Calculated properties

MgAl2H8 (P-3m1) by r2SCAN+rVV10 → volume per atom 12.2 Å³/atom
A15 Mo3Ga (Pm-3n) by GGA-PBE → volume per atom 15.3 Å³/atom [experiment: volume = 15.11 Å³/atom (300 K, diffraction)]
LaRuC (P4/nmm), no spin by GGA-PBE → volume per atom 19.7 Å³/atom
Cs4Au3F13 (C2) by r²SCAN → volume per atom 20.7 Å³/atom
Sr3Ti4F18 (P-1) by r²SCAN → volume per atom 14.9 Å³/atom
KLiMoO4 (Cc) by r²SCAN → volume per atom 16.9 Å³/atom
ZnCo(SeO3)2 (Pnn2) by r2SCAN+U → volume per atom 16.2 Å³/atom
Y2O2(CN2) (P-3m1) by r2SCAN+rVV10 → volume per atom 13.8 Å³/atom
BaZnGe2Se6 (P1) by GGA-PBEsol → volume per atom 25.8 Å³/atom
SrLa3MgNiO8 (Cm) by r2SCAN+U → volume per atom 13.2 Å³/atom
KClF4 (I4/mcm) by r2SCAN+rVV10 → volume per atom 16.1 Å³/atom
BaAgBi (P63/mmc) by GGA-PBE → volume per atom 34.1 Å³/atom [experiment: volume = 32.17 Å³/atom (293 K, diffraction)]
Sr3Cu2AuAs3 (Cmcm) by r2SCAN+rVV10 → volume per atom 22.8 Å³/atom
Mn4Ta2O9 (P-3c1) by r2SCAN+U → volume per atom 11.7 Å³/atom
KLi2LaBi2 (P-3m1) by r²SCAN → volume per atom 30.8 Å³/atom
Ag2Se (I41/acd), non-spin-polarized by r²SCAN → volume per atom 21.0 Å³/atom [experiment: Ag2Se (P212121): volume = 19.80 Å³/atom (diffraction)]